When AlSiCN [P3m1] is calculated with DFT (r2SCAN), the ΔE_f is -0.93 eV/atom.
We ran r2SCANh on K2BaCuGaSi3 [Pmn21] and found that its theoretical band gap is 0.86 eV.
When BiSbSe2S [Pnma] is calculated with HSE06+D3, the theoretical smallest direct gap is 1.41 eV, the theoretical band gap including spin-orbit coupling is 0.92 eV, the crystal density is 6.82 g/cm^3 and the decomposition energy ΔE_d (compound minus competing phases) is 3 meV atom⁻¹.
We ran DFT (r2SCAN) on Sn2Co3Zr2 [P-4m2] (elements: metals) (remark: another defect is cheaper) and found that its E_form of the lowest-energy stoichiometric antisite pair is 2.78 eV.
We ran DFT (r2SCAN) on Pd2RuCo3 (100) [P21/m] and found that its r²SCAN adsorption energy E_ads of molecularly adsorbed H2O is -0.72 eV.
When Fe5Co3 [Im-3m] is calculated with DFT-PBEsol, the phonon contribution to the resistivity at T = 300 K along the best-conducting axis is 2.77 μΩ-cm, the average phonon-limited current spin polarization is 89 %, the unsigned mean current spin polarisation with phonon scattering alone is 89 % and the largest phonon-limited transport spin polarisation along any direction is 89 %.
We ran DFT (r2SCAN) on AlFe [P21/m] and found that its maximum on-site magnetic moment is 2.53 Bohr magnetons, its magnetisation μ_0M is 0.00 T, its magnitude of the spin polarisation P at the Fermi energy is 0.00 % and its energy change from FM to the most stable non-FM ordering is -19 meV per magnetic atom. Experiment gives AlFe (Pm-3m) an ordered moment of 0 μB (for Fe).
When Rh2Sr3O9 (11-26) [R-3c] is calculated with DFT (r2SCAN), the surface energy γ is 0.69 J m⁻².
We ran DFT (r2SCAN) on Hf3CaN4 [Cmmm] and found that its ΔE_f is -1.85 eV/atom.
We ran DFT-PBEsol on Rb15Ag8Tb8CuCl48 [R3] and found that its V/N is 28.6 Å³ per atom.
When Cd14SiTe16 [I-42m] is calculated with r2SCAN+rVV10, the crystal density is 5.70 g/cm^3, the decomposition energy ΔE_d (compound minus competing phases) is 40 meV atom⁻¹ and the E_coh is 2.48 eV/atom.
When SnRb2P2 [Ibam] is calculated with DFT (r2SCAN), the shear modulus G is 9 GPa and the Young's modulus E is 23 GPa.
We ran r2SCAN+rVV10 on KSc21Te32 [P2/m] and found that its V/N is 30.2 Å³ per atom.
We ran r2SCAN+rVV10 on La2O3 [P63mc] and found that its magnetic moment per atom is 0.00 μB/atom.
When CsB4CN3 [P63/mmc] is calculated with hybrid DFT (HSE06), the theoretical smallest direct gap is 2.20 eV and the theoretical band gap including spin-orbit coupling is 2.20 eV.
We ran r2SCAN+rVV10 on CuBiSe2 [P3m1] and found that its V/N is 24.0 Å³ per atom.
We ran DFT (r2SCAN) on NbTa2CoBa4O12 [R-3m] and found that its shear modulus G is 74 GPa and its Young's modulus E is 191 GPa.
We ran hybrid DFT (HSE06) on ReNd2O5 [I4/m] (remark: 4f levels left out) and found that its theoretical smallest direct gap is 2.11 eV and its theoretical band gap including spin-orbit coupling is 1.96 eV.
We ran DFT (r2SCAN) on ZnHoPO [P4/nmm] (remark: 4f moments left out) and found that its magnetic moment per atom is 0.00 μB/atom.
When ThY6CaC10 (001) [P2/m] is calculated with DFT (r2SCAN) (remark: on (001), with the saddle 0.38 eV below the gas), the r2SCAN E_act for surface dissociation of N2 (gas-phase initial state) is 0.00 eV.
We ran DFT (r2SCAN) on Al2Y2SrGe2Te3 [R3m] and found that its ΔE_f is -1.05 eV/atom.
We ran DFT (r2SCAN) on the (301) surface of Mg3Si2 [P4/mbm] and found that its work function φ is 3.96 eV.
When Ga2Os3Sb5 [I-43m] is calculated with hybrid DFT (HSE06), the theoretical smallest direct gap is 1.44 eV and the theoretical band gap including spin-orbit coupling is 0.60 eV.
We ran r2SCAN+U+rVV10 on CuGeSiO5 [P21/c] and found that its V/N is 12.4 Å³ per atom.
When Ba8PdTa16O87P16 [R3] is calculated with DFT (r2SCAN), the V/N is 13.9 Å³ per atom.
When GaCuSi2P4 [I-42m] is calculated with HSE06+D3, the theoretical smallest direct gap is 1.26 eV, the theoretical band gap including spin-orbit coupling is 1.17 eV, the crystal density is 3.65 g/cm^3 and the decomposition energy ΔE_d (compound minus competing phases) is 36 meV atom⁻¹.
When TaCrO4 [I41md] is calculated with hybrid DFT (HSE06) (remark: the magnetic order is undecided), the magnetic moment per atom is 0.00 μB/atom.
When IrIn2O6 [P42/mnm] is calculated with r2SCAN+rVV10, the crystal density is 7.85 g/cm^3, the decomposition energy ΔE_d (compound minus competing phases) is 65 meV atom⁻¹ and the E_coh is 4.66 eV/atom.
We ran DFT (r2SCAN) on Cs3PO4 [P213] and found that its V/N is 22.0 Å³ per atom.
When WAlO5 [C2/c] is calculated with r2SCAN+U, the bulk modulus is 50 GPa.
When Ir3RuSrCsSi2As2 [Pmm2] is calculated with DFT (r2SCAN), the ΔE_f is -0.73 eV/atom.
When SnIn4Se2S6 [Cm] is calculated with r2SCAN+rVV10, the V/N is 23.9 Å³ per atom.